EuPt4B (P6/mmm): calculated and measured properties

Lattice constant a
- calculated, PBE+U: 5.566 Å
- measured: 5.617 Å (293 K, diffraction)

Volume
- calculated, r2SCAN: 16.48 Å³/atom
- calculated, PBE+U: 16.95 Å³/atom
- calculated, PBE: 16.8 Å³/atom
- measured: 16.94 Å³/atom (293 K, diffraction)

Lattice constant c
- calculated, PBE+U: 7.58 Å
- measured: 7.44 Å (293 K, diffraction)